{"compound": "monoclinic NiP2", "space_group": "C2/c, no. 15", "system": "under biaxial strain of +0.8% in the (100) plane", "method": "GGA-PBEsol", "unit cell dimension a [angstrom]": 6.284, "lattice parameter b [angstrom]": 5.611, "c lattice constant [angstrom]": 5.623, "density [g/cc]": 4.660, "mean distance to the closest neighbouring atom [angstrom]": 2.194, "minimum first-shell distance around P [angstrom]": 2.194, "lab value": "NiP2 (C2/c): a = 6.374, b = 5.616, c = 5.629 Å (single crystal, 100 K, single-crystal X-ray diffraction, on the paper's own axes); unstrained NiP2 (C2/c): density 4.576 g/cm³ (x-ray)"}
{"compound": "Zintl phase NaTl", "system": "under biaxial strain of +3% in the (110) plane", "method": "GGA-PBE", "calculated energy gap [eV]": 0.00}
{"compound": "Cu2MnTiS4", "space_group": "I-42m, no. 121", "method": "MACE-MPA-0 (machine-learned potential)", "remark": "not the ground state", "V/N [Å³/atom]": 19.6}
{"compound": "NiAs-type ZrTe", "method": "r²SCAN", "electronic DOS in a window of about ±0.2 eV centered on the Fermi energy [states/eV per atom]": 0.370}
{"compound": "ZrNi4Pd", "space_group": "F-43m", "method": "GGA-PBE", "calculated energy gap [eV]": 0.00}
{"compound": "B3Sb2As", "space_group": "Imm2, no. 44", "method": "HSE06+D3(BJ)", "calculated energy gap [eV]": 1.30}
{"compound": "Ni12CdAl3", "space_group": "P4/mmm", "method": "GGA-PBE", "formation enthalpy [eV per atom]": -0.29}
{"compound": "AuIn2", "space_group": "Fm-3m", "method": "GGA-PBE", "V/N [Å³/atom]": 25.0, "lab value": "volume 22.91 Å³/atom (diffraction)"}
{"compound": "TaGe", "space_group": "F-43m, no. 216", "method": "LDA", "V/N [Å³/atom]": 23.6}
{"compound": "K2OsCl5Br", "space_group": "I4mm, no. 107", "method": "GGA-PBE", "total magnetic moment per atom [μB per atom]": 0.22}
{"compound": "YAlO3", "space_group": "R32, no. 155", "system": "-1.2% uniaxial deformation along [1-100]", "method": "r²SCAN", "E_strain [meV per atom]": 1.232, "uniaxial stress (tension positive) [GPa]": -2.897}
{"compound": "P", "space_group": "Cmce, no. 64", "method": "optB86b-vdW", "V/N [Å³/atom]": 19.0, "lab value": "volume 19.03 Å³/atom (293 K, diffraction)"}
{"compound": "GaAlAs2", "space_group": "R3m, no. 160", "method": "HSE", "calculated energy gap [eV]": 1.90}
{"compound": "Nd2NiO4", "space_group": "I4/mmm, no. 139", "system": "under 9 GPa pressure", "method": "GGA-PBE", "remark": "not the ground state", "relative change in volume ΔV/V_0 [%]": -5.132}
{"compound": "Ir3CuAl12", "space_group": "Pmm2, no. 25", "system": "under 2.5 GPa pressure", "method": "GGA-PBE", "V/N [Å³/atom]": 15.3}
{"compound": "PtAgSn2", "space_group": "P-3m1, no. 164", "method": "GGA-PBE", "formation enthalpy [eV per atom]": -0.29}